Calculated properties

SrAlSi2 (P-3m1) was studied in DFT-LDA, where its density of states within about 0.4 eV of the Fermi level equals 0.233 states/eV per atom.

Within HSE06 hybrid DFT, the orthorhombic AlRh₃Zn₂ (010) surface (Cmmm, no. 65) (film thickness 18.9 Å) is found to have a density of states within about 0.2 eV of the Fermi level of 0.270 states/eV per atom.

Within MS1, triclinic Al₁₂As₂GeP₇Sb₂ (P1, no. 1) (near configuration) (remark: doubtful: it includes the strain energy of another functional's geometry) is found to have an interaction energy of the pair (negative for attraction) of -0.323 eV.

trigonal H₉Li₂MgNi₃ (P3̄m1, no. 164) was studied in mBEEF (remark: doubtful: it includes the strain energy of another functional's geometry), where its formation energy equals -0.2 eV/atom.

Within HSE06 hybrid DFT, trigonal BaP₂Pt₂Y (P3̄m1, no. 164) is found to have a density of states within about 0.2 eV of the Fermi level of 0.166 states/eV per atom.

the orthorhombic NiYb (010) surface (Pnma, no. 62) (film thickness 9.7 Å) was studied in DFT (PBEsol) (remark: doubtful), where its surface energy equals 1.4 J/m2.

The point defect Ti_Al (site 9 of 9) in triclinic ordered In₀.₁Al₀.₉Sb (P1, no. 1) (1 out of 18) was studied in HSE06 hybrid DFT, where its computed widest gap near the Fermi level equals 1.274 eV, its computed gap between filled and empty levels equals 1.274 eV, its net spin moment of the cell equals 1 μB and its largest spin moment on one atom equals 0.973 μB.

The neutral point defect V_Pd in rhombohedral Pd₂Se₃ (R3̄c, no. 167) (simulation box of 30 atoms) was studied in DFT (PBEsol), where its mean outward shift of the defect site's first shell of neighbours equals -0.132 Å and its largest shift of a host atom equals 0.302 Å.

Within WC, the (11-20) surface of MgCd2ZnS4 (R3m) (4.0 Å film) is found to have an electron affinity of 3.6 eV.

orthorhombic Ba₃Ga₂Pd₂ (Immm, no. 71) was studied in r2SCAN+SOC, where its density of states within about 0.2 eV of the Fermi level equals 0.585 states/eV per atom.

Within PBEsol+DMFT, the tetragonal As₂GdNi₄ (100) surface (P4₂/mnm, no. 136) (film thickness 7.2 Å) is found to have a largest lasting moment of a d shell in the paramagnet of 0.283 μB, a largest instantaneous moment of a d shell of 1.023 μB and a mass enhancement of the quasiparticles of 1.570.

Within DFT (PBEsol), the (110) surface of Co3Cu (P4/mmm) (7.0 Å film) is found to have a net magnetic moment of 1.3 μB/atom.

The neutral point defect V_In in tetragonal Al₂BInN₄ (P4̄2m, no. 111) (simulation box of 32 atoms) was studied in PBEsol+D3, where its net spin moment of the cell equals 3 μB and its largest spin moment on one atom equals 0.548 μB.

The neutral point defect V_Hf (next to 3 S, 2 Se and 1 Te) in monoclinic Hf₃S₂SeTe₃ (Cm, no. 8) (simulation box of 27 atoms) was studied in r2SCAN+D3(BJ) (remark: doubtful: the cell, or its vacuum, may be too small for this result), where its density of states within about 0.4 eV of the Fermi level equals 0.037 states/eV per atom.

Within r2SCAN meta-GGA, the point defect Pb_In (site 1 of 2) in monoclinic In₂N₈Sc₃Y₃ (Pm, no. 6) (1 out of 4) is found to have a substitution energy of 2.4 eV.

Experiment gives SiTe (amorphous) an optical gap of 1.24 eV (mobility edge to mobility edge transition, pump-probe reflectivity). orthorhombic silicon monotelluride (Cmc2₁, no. 36) was studied in HSE06+D3, where its computed widest gap near the Fermi level equals 1.011 eV and its computed gap between filled and empty levels equals 1.011 eV.

The (001) surface of Ta3Al2C (P4132) (3.5 Å film) was studied in DFT (PBEsol), where its surface energy equals 3.1 J/m2.

The (11-20) surface of Mg4Ag3Ge (R-3m) (9.3 Å film) was studied in r2SCAN meta-GGA, where its mean distance to the nearest neighbour equals 2.813 Å, its distance between the film's outermost nuclei equals 7.236 Å and its shortest distance between two atoms equals 2.774 Å.

Within PET-OMat-S (machine-learned potential), cubic AlPbPd (F4̄3m, no. 216) is found to have a volume of 22 Å³/atom.

Within r2SCAN meta-GGA, the point defect Ru_Bi in tetradymite-type Bi₂Se₂Te (1 out of 14) (remark: doubtful) is found to have a largest spin moment on one atom of 0.561 μB.

Within DFT (PBEsol), the point defect Ir_Pt (next to 3 Ni and 9 Pt) in rhombohedral Ni₄Pt₃ (R3̄m, no. 166) (8.33% Ir-doped) is found to have a lattice constant a of 2.648 Å, a lattice constant c of 43.98 Å, a mean distance from the doped site to its 12 nearest neighbours of 2.667 Å and a change in volume per atom of -0.241 %.

the monoclinic CoHf₂Sn (010) surface (P2₁/m, no. 11) (film thickness 3.6 Å) was studied in DFT (PBEsol), where its work function equals 3.9 eV.

Within r2SCAN+SOC, the point defect Hf_V in hexagonal vanadium diboride (1 out of 8) is found to have a substitution energy of 0.0 eV.

the tetragonal Ga₂InLaPt (100) surface (P4/nmm, no. 129) (film thickness 6.6 Å) was studied in DFT (PBEsol), where its surface energy equals 1.1 J/m2.

the orthorhombic Ni₃Rh₂ (001) surface (Immm, no. 71) (film thickness 19.2 Å) was studied in WC, where its net magnetic moment equals 0.6 μB/atom.

Within PET-OMat-S (machine-learned potential), La3YRu4Pb4Si4 (Cm) is found to have a volume of 22 Å³/atom.

Within MS0, the neutral point defect V_Ge (site 2 of 5) in trigonal Ge₁₁Si (P31m, no. 157) (Ge-rich case, periodic cell with 72 atoms) (remark: doubtful: it includes the strain energy of another functional's geometry) is found to have a formation energy of 3.0 eV.

When In0.2Al0.8N (alloy, P63mc) is measured, the band gap is 4.44 eV (film, in the basal plane, 300 K, spectroscopic ellipsometry). the tetragonal ordered In₀.₂Al₀.₈N (100) surface (I4̄, no. 82) (film thickness 14.2 Å) was studied in HSE06 hybrid DFT, where its computed smallest direct gap equals 2.151 eV.

Within r2SCAN meta-GGA, orthorhombic ordered LaPd₂Ga₀.₅Al₁.₅ (C222, no. 21) is found to have a density of states within about 0.4 eV of the Fermi level of 0.613 states/eV per atom.

the D1a MoNi₄ (100) surface (film thickness 5.7 Å) was studied in r2SCAN meta-GGA, where its mean distance to the nearest neighbour equals 2.397 Å, its distance between the film's outermost nuclei equals 4.689 Å and its shortest distance between two atoms equals 2.360 Å.

A neutral Zr vacancy (next to 8 Au and 4 Zr) in Zr3Au2In (P4/mmm) (24-atom cell) was studied in HSE06 hybrid DFT, where its density of states within about 0.4 eV of the Fermi level equals 0.711 states/eV per atom.

Within r2SCAN+SOC, the (11-20) surface of Zr4ZnGaC2 (P-6m2) (6.6 Å film) is found to have a computed band gap of 0.0 eV.